Simulation summary

silicon-I | SCC-DFTB (tight binding) | Hill-averaged shear modulus GH 61.96 GPa | polycrystalline Young's modulus (Hill) 153.4 GPa | second-order elastic constant C11 158.4 GPa | second-order elastic constant C12 67.38 GPa | second-order elastic constant C44 76.15 GPa [measured: shear modulus 66.6 GPa (isotropic aggregate from single-crystal elastic constants), Young's modulus 160 GPa (roughly), C11 165 GPa (293 K), C12 65.2 GPa (single crystal, 300 K), C44 79.6 GPa (diamond, single crystal, pure)]
Ge2Sn9C (space group P3m1) | PET-MAD-S 1.6 (machine-learned potential) | Hill-averaged shear modulus GH 18.53 GPa | polycrystalline Young's modulus (Hill) 49.21 GPa | second-order elastic constant C11 69.80 GPa | second-order elastic constant C12 36.27 GPa | second-order elastic constant C13 30.90 GPa | second-order elastic constant C33 94.23 GPa
Li2CdGeSe4 (space group I-42m) | SevenNet-l3i5+D3(BJ) (machine-learned potential) | Hill-averaged shear modulus GH 11.94 GPa | polycrystalline Young's modulus (Hill) 32.50 GPa | second-order elastic constant C11 51.80 GPa | second-order elastic constant C12 38.09 GPa | second-order elastic constant C13 32.77 GPa | second-order elastic constant C33 44.45 GPa
ordered Al0.5In0.5N (space group P4/mmm), with the lattice vectors of ScInN2 | PET-MAD-S 1.6 (machine-learned potential) | Hill-averaged shear modulus GH 84.65 GPa | polycrystalline Young's modulus (Hill) 207.8 GPa | second-order elastic constant C11 310.6 GPa | second-order elastic constant C12 -30.13 GPa | second-order elastic constant C13 105.9 GPa | second-order elastic constant C33 160.4 GPa
Sc2Al2As3N (space group I4/mmm) | MACE-MPA-0 (machine-learned potential) | Hill-averaged shear modulus GH 49.43 GPa | polycrystalline Young's modulus (Hill) 125.2 GPa | second-order elastic constant C11 183.6 GPa | second-order elastic constant C12 64.07 GPa | second-order elastic constant C13 44.62 GPa | second-order elastic constant C33 140.8 GPa
Hf3Ge (space group Pm-3n) | PET-OMat-S (machine-learned potential) | Hill-averaged shear modulus GH 44.16 GPa | polycrystalline Young's modulus (Hill) 116.4 GPa | second-order elastic constant C11 195.6 GPa | second-order elastic constant C12 62.06 GPa | second-order elastic constant C44 33.29 GPa | Poisson's ratio (Hill) 0.318
In5Ga2NAs6 (space group R3m) | PET-OMAD-S (machine-learned potential) | Hill-averaged shear modulus GH 26.80 GPa | polycrystalline Young's modulus (Hill) 70.03 GPa | second-order elastic constant C11 98.99 GPa | second-order elastic constant C12 41.82 GPa | second-order elastic constant C13 35.31 GPa | second-order elastic constant C33 120.8 GPa
MgCdZnO3 (space group Cm) | SevenNet-l3i5 (machine-learned potential) | Hill-averaged shear modulus GH 31.54 GPa | polycrystalline Young's modulus (Hill) 86.36 GPa
YSc2N3 (space group I4/mmm) | PET-OMat-S (machine-learned potential) | Hill-averaged shear modulus GH 133.2 GPa | polycrystalline Young's modulus (Hill) 318.0 GPa | second-order elastic constant C11 353.9 GPa | second-order elastic constant C12 72.84 GPa | second-order elastic constant C13 89.52 GPa | second-order elastic constant C33 345.5 GPa
ordered Ge0.2Si0.8C (space group I-4m2), with the lattice vectors of PbSi4C5 | GFN1-xTB (tight binding) | Hill-averaged shear modulus GH 122.3 GPa | polycrystalline Young's modulus (Hill) 287.4 GPa | second-order elastic constant C11 330.3 GPa | second-order elastic constant C12 24.94 GPa | second-order elastic constant C13 84.86 GPa
Fe3Co3Pb2C2 (space group P-4m2) | PET-OMat-S (machine-learned potential) | Hill-averaged shear modulus GH 64.10 GPa | polycrystalline Young's modulus (Hill) 164.1 GPa | energy difference ΔE with respect to the Pmmm ordered configuration -1.572 meV atom⁻¹ | Poisson's ratio (Hill) 0.280 | vL (polycrystal) 4.379 km/s | vt (polycrystal) 2.421 km/s
beta-Sn3N4 (space group P63/m) | r2SCAN | Hill-averaged shear modulus GH 38.36 GPa | polycrystalline Young's modulus (Hill) 104.5 GPa | second-order elastic constant C11 165.4 GPa | second-order elastic constant C12 112.9 GPa | second-order elastic constant C13 77.95 GPa [measured: Sn3N4 (γ, spinel, Fd-3m): shear modulus 64 GPa (nanoindentation)]
Ga2AlAsSb2 (space group Imm2) | PET-OMat-S (machine-learned potential) | Hill-averaged shear modulus GH 31.35 GPa | polycrystalline Young's modulus (Hill) 77.73 GPa | Poisson's ratio (Hill) 0.240 | hardness (Vickers, empirical estimate) 4.734 GPa | vL (polycrystal) 4.353 km/s | vt (polycrystal) 2.547 km/s
NbWMo2S8 (space group P-6m2) | rVV10 | Hill-averaged shear modulus GH 32.61 GPa | polycrystalline Young's modulus (Hill) 82.23 GPa | second-order elastic constant C11 198.8 GPa | second-order elastic constant C12 57.79 GPa | second-order elastic constant C13 12.44 GPa | second-order elastic constant C33 58.75 GPa
PbSi3C4 (space group P-43m) | PET-OMAD-S (machine-learned potential) | Hill-averaged shear modulus GH 98.39 GPa | polycrystalline Young's modulus (Hill) 249.5 GPa | maximum zone-centre phonon frequency ω_max of the modelled cell 738.9 1/cm | energy difference ΔE with respect to the Amm2 ordered configuration -27.47 meV atom⁻¹
gamma-CuI (space group F-43m) | PBE | Hill-averaged shear modulus GH 14.39 GPa | polycrystalline Young's modulus (Hill) 38.40 GPa | second-order elastic constant C11 49.81 GPa | second-order elastic constant C12 33.05 GPa | second-order elastic constant C44 20.66 GPa [measured: C11 45.1 GPa (sphalerite), C12 30.7 GPa (sphalerite), C44 18.2 GPa (sphalerite)]